1. Al4CoFe2 (I4/mmm): PBEsol+DMFT largest long-lived d-shell local moment in the paramagnetic state 0.287 Bohr magnetons, instantaneous d-shell moment (maximum over sites) 1.648 Bohr magnetons, quasiparticle mass enhancement factor m*/m_b 1.406
2. La2C2N4BrCl (Pm), m/n superlattice, m = 1, n = 1: SevenNet-0 (machine-learned potential) formation energy per atom -1.29 eV atom⁻¹
3. InAu4La (F-43m): HSE06 volume per atom 21.2 Å^3/atom
4. Sn2Mg2SbPAs2 (P1), m/n superlattice, m = 2, n = 2: HSE06 formation energy per atom -0.33 eV atom⁻¹
5. MoTi (Pmmm), m/n superlattice, m = 1, n = 1: r2SCAN density ρ 7.378 g/cm^3, mean nearest-neighbor separation 2.577 Å, unit-cell parameter a 2.577 Å, b lattice parameter 4.603 Å, unit cell dimension c 8.186 Å, mean bond length at the Ti site for 11-fold coordination 2.855 Å
6. Hf2Zr2C (P4mm), 2 + 2 superlattice: r2SCAN electronic density of states near the Fermi level (within about 0.4 eV) 1.090 states/eV per atom
7. Sn2ZrHfS8 (P2/m), m/n superlattice, m = 1, n = 1: BEEF-vdW median photon energy hν for optical transitions 4.456 eV
8. YCu3AsP (P-3m1), 2 + 2 superlattice: r2SCAN calculated electronic band gap 0.00 eV
9. Ta2SiGe3 (Amm2): PBEsol electronic density of states near the Fermi level (within about 0.4 eV) 0.279 states/eV per atom
10. hexagonal Lu2O3: PBEsol volume per atom 12.5 Å^3/atom; vs measured: Lu2O3 (I213): volume = 14.02 Å³/atom (diffraction)
11. ZnMg3SeSTe2 (Pm), m/n superlattice, m = 2, n = 2: r2SCAN+D4 m_e* 0.24 m_0
12. TiHfO (P2/m), m/n superlattice, m = 1, n = 1: LDA (remark: doubtful: it includes the strain energy of another functional's geometry) formation energy per atom -2.03 eV atom⁻¹
13. PdZrHfAg (P4mm): PBEsol calculated electronic band gap 0.00 eV
14. Zr2Hf2CN2 (I-4m2), m/n superlattice, m = 1, n = 1: PBEsol volume per atom 13.6 Å^3/atom
15. KNaCu2Te2 (P-3m1): TASK m_e* 0.17 m_0
16. SnPbO2 (Pbcm), 2 + 2 superlattice: GW (G0W0@r2SCAN) calculated electronic band gap 2.03 eV